First-principles data

formula & symmetry & system & method & remark & result & expt. \\
\hline
ScIn3N4 & P4/mmm & neutral In-on-Sc antisite, under -3% of biaxial strain in the (001) plane, 32-atom cell & HSE03 & - & calculated largest energy gap near the Fermi level 1.176 eV; calculated E_LUMO − E_HOMO 1.176 eV & - \\
tetragonal hafnium silicon selenide (HfSiSe) & P4/nmm & neutral vacant selenium site, referenced to the elemental phases, 24 atoms per supercell, biaxial ε∥ = -1% in (001) & GGA-PBEsol & - & ΔEf 3.5 eV & - \\
InGa2Al2Sb5 & R3m & (11-20) surface, 8.8 Å film & r2SCAN0+D4 & - & calculated electronic band gap 1.9 eV & - \\
orthorhombic Al2Ga3P2As3(100) & Imm2 & 8.0 Å thick film & GGA-PBE & - & surface formation energy 0.7 J/m^2 & - \\
zinc-blende gallium antimonide(110) & F-43m & 4.4 Å thick film & GGA-PBE & - & valence band maximum below the vacuum level 4.8 eV & ionisation energy = 4.91 eV ((110) face) \\
orthorhombic Cd5Pt5Sr2 & Amm2 & strontium-site barium, with 25% barium & GGA-PBEsol & - & lattice parameter a 9.150 Å; lattice parameter b 5.709 Å; unit cell dimension c 9.512 Å; average distance from the dopant site to its 19 nearest neighbors 3.543 Å; change in average atomic volume 0.890 % & - \\
tetragonal NbTaHfC3(110) & I4mm & 6.8 Å thick film & MACE-MPA-0 (machine-learned potential) & - & surface formation energy 1.9 J/m^2 & - \\
orthorhombic Ni4As3Bi & Imm2 & - & PET-OMat-S (machine-learned potential) & doubtful: it relaxed to a cell whose proportions differ from the given one's by over 8% & E_f -0.2 eV per atom & - \\
tetragonal AgZr2(001) & I4/mmm & 11.9 Å thick film & GGA-PBE & - & work function Φ 3.8 eV & - \\
antifluorite magnesium silicide(110) & - & 8.9 Å thick film & GGA-PBEsol & - & valence band maximum below the vacuum level 3.9 eV & - \\
fcc gold & - & - & AM05 & doubtful: the k-mesh, or the interpolation on it, may be too coarse & density of states N(E) averaged over approximately EF ± 0.4 eV 0.342 states/eV per atom & - \\
tetragonal Fe3Mn & P4/mmm & neutral vacant iron site (next to 8 Fe), 32 atoms per supercell & GGA-PBEsol & - & density of states N(E) averaged over approximately EF ± 0.4 eV 1.313 states/eV per atom; spin polarization near EF 39.95 %; net spin magnetic moment per cell 55.07 μ_B; maximum atom-resolved spin moment 2.018 μ_B & - \\
tetragonal Ti2LiO4 & I41/amd & neutral antisite lithium on the titanium sublattice, relative to the pure elements, supercell of 28 atoms & GGA-PBEsol & - & ΔEf 1.1 eV & - \\
wurtzite SiGe & P63mc & - & optB88-vdW & - & calculated largest energy gap near the Fermi level 0.375 eV; calculated E_LUMO − E_HOMO 0.375 eV & Si0.5Ge0.5 (alloy, amorphous): optical gap = 1.45 eV (film, hydrogenated a-Si,Ge:H, about 50 at.% Ge, glow discharge, Tauc plot) \\
trigonal Nb2TaSr3O9 & P-3m1 & - & MACE-MPA-0 (machine-learned potential) & - & isotropic shear modulus μ (Hill approximation) 75.31 GPa; modulus of elasticity (Hill average) 197.5 GPa; maximum zone-centre phonon frequency ω_max of the modelled cell 677.5 cm-1; E_mix (ref. SrTaO3 and SrNbO3, both Pm-3m) -7.705 meV/atom; Poisson's ratio (Voigt–Reuss–Hill average) 0.311; longitudinal acoustic velocity (polycrystalline average) 6.585 km s⁻¹ & - \\
trigonal Cu2CoRu(11-20) & P3m1 & 7.7 Å thick film & PET-OMat-S (machine-learned potential) & - & surface formation energy 2.1 J/m^2 & - \\
3R-molybdenum diselenide & - & two-dimensional crystal, 4L & PBE+D3(BJ) & - & average nearest-neighbour interatomic distance 2.527 Å; height difference Δz between the highest and lowest atoms 22.39 Å; average interlayer spacing 6.348 Å & - \\
2H-AlAuO2(10-10) & P63/mmc & 10.2 Å thick film & GGA-PBE & - & valence band maximum below the vacuum level 4.9 eV & - \\
BiSbTe3 & R3m & - & PBE+D3(BJ) & - & V/N 33 Å3/atom & - \\
rhombohedral dibarium nitride (Ba2N) & R-3m & (10-11) face, 16.8 Å thick film & r2SCAN+D3(BJ) & - & density of states N(E) averaged over approximately EF ± 0.2 eV 0.494 states/eV per atom & - \\
orthorhombic AgLuSe2 & P212121 & - & r²SCAN & - & lattice parameter a 4.147 Å; lattice parameter b 6.806 Å; unit cell dimension c 13.58 Å; crystallographic density Dx 7.640 g/cc; average nearest-neighbour interatomic distance 2.734 Å; shortest interatomic distance d_min 2.706 Å & density = 7.64 g/cm³ (orthorhombic, AgErSe2 type, X-ray density) \\
tetragonal VPbO3 & - & neutral vacant oxygen site (2-fold site), relative to the pure elements, supercell of 30 atoms & GGA-PBEsol & - & ΔEf 4.4 eV & - \\
orthorhombic Al5Ta3 & Pmmm & - & GGA-PBEsol & - & density of states N(E) averaged over approximately EF ± 0.4 eV 0.486 states/eV per atom & - \\
orthorhombic SnZrSe4 & Imma & neutral antisite selenium on the tin sublattice, 24 atoms per supercell & GGA-PBE & - & average nearest-neighbor outward relaxation at the defect site -0.083 Å; maximum change in position of a host atom 0.153 Å & - \\
BaSr3Zr2Sn2O12 & I4mm & - & GGA-PBEsol & - & V/N 14 Å3/atom & - \\
monoclinic NbTaO5(010) & Cm & 7.7 Å thick film & r²SCAN & - & electron affinity (EA) 3.9 eV & - \\
Na5H7Se4O18 & P-1 & - & HSE & - & calculated largest energy gap near the Fermi level 5.582 eV; calculated E_LUMO − E_HOMO 5.582 eV & - \\
Co2NiSi6 & Immm & neutral Co-on-Ni antisite, 36-atom cell & GGA-PBE & - & density of states N(E) averaged over approximately EF ± 0.4 eV 0.278 states/eV per atom & - \\
tetragonal Ir2Co2C & P4/mmm & - & optB88-vdW & doubtful: it includes the strain energy of another functional's geometry & E_f 0.4 eV per atom & - \\
3R-niobium disulfide & - & two-dimensional crystal, 3L & PBE+D3(BJ) & - & work function Φ 6.1 eV & - \\
Ti2TaSe6 & - & selenium-site phosphorus (next to 3 Ti) in a sheet, with 8.33% phosphorus & GGA-PBEsol & - & density of states N(E) averaged over approximately EF ± 0.4 eV 0.364 states/eV per atom & - \\
Ni2GeSi & P21/m & (001) surface, 17.0 Å film & GGA-PBEsol & - & work function Φ 4.5 eV & - \\